Task: estimate the PBE0@PBE result for a two-dimensional crystal of beta-gallium monoselenide (4 layers thick).
Answer: conduction band minimum below the vacuum level 3.39 eV
When GaSe (phase not stated) is measured, the electron affinity is 3.35 eV.

Task: estimate the GGA-PBE result for AgCuTi2 (110) (P4mm) (film 8.9 angstroms in thickness).
Answer: work function Φ 4.30 eV

Task: estimate the GGA-PBEsol result for Ta2WMoAl12 (Pmmm).
Answer: cell volume per atom 15.3 Å³/atom

Task: estimate the PET-OMat-S (machine-learned potential) result for 9R elemental lithium (11-20) (film 7.7 angstroms in thickness).
Answer: surface energy per unit area 0.47 J m⁻²

Q: What does GGA-PBEsol give for TiSi (titanium monosilicide) (Cmmm)?
A: The cell volume per atom is 14.1 Å³/atom.

Q: What does r²SCAN give for an I_{S} center (site 1 of 5) in ordered Mg0.8Cd0.2S (R3m) (6.67% I doping) (remark: doubtful: the moment doesn't fit the electron count, so bands are partly filled on this k-mesh)?
A: The total magnetic moment per cell is 0.556 μ_B and the highest spin moment of any atom is 0.040 μ_B.

Task: estimate the GGA-PBEsol result for BGaSb2 (P3m1).
Answer: lattice parameter along the a axis 3.970 angstrom and lattice constant c 6.703 angstrom

Task: estimate the MACE-MPA-0 (machine-learned potential) result for Mg2OS (I-42d).
Answer: formation energy per atom -1.92 eV/atom

Q: What does PET-OMAD-S (machine-learned potential) give for CHf2N2Zr (010) (Imm2) (film 9.2 angstroms in thickness)?
A: The surface energy per unit area is 1.58 J m⁻².

Task: estimate the GGA-PBE result for tausonite (strontium titanium trioxide).
Answer: calculated largest energy gap near the Fermi level 1.881 eV and calculated energy gap between occupied and unoccupied states 1.881 eV
Experimentally, SrTiO3 (Pm-3m) has a band gap of 3.2 eV (298 K).

Q: What does HSE06@PBE give for a sheet of alpha-GeSe (Pnma) (1 layer)?
A: The calculated lowest direct band-gap energy E_dir is 1.604 eV.
Experiment gives GeSe (Pnma) a smallest direct gap of 1.52 eV (nanostructure, 4 layers, diffuse reflectance).

Q: What does GGA-PBEsol give for Na3YCl6 (sodium yttrium chloride) (R-3)?
A: The lattice parameter along the a axis is 7.033 angstrom, the lattice constant c is 18.50 angstrom, the mass per unit volume is 2.330 g/cm^3, the nearest-neighbor distance averaged over all atoms is 2.666 angstrom and the shortest interatomic contact is 2.621 angstrom.
Measurements on Na3YCl6 (R-3) find a = 6.973, c = 18.684 Å (diffraction structure refinement).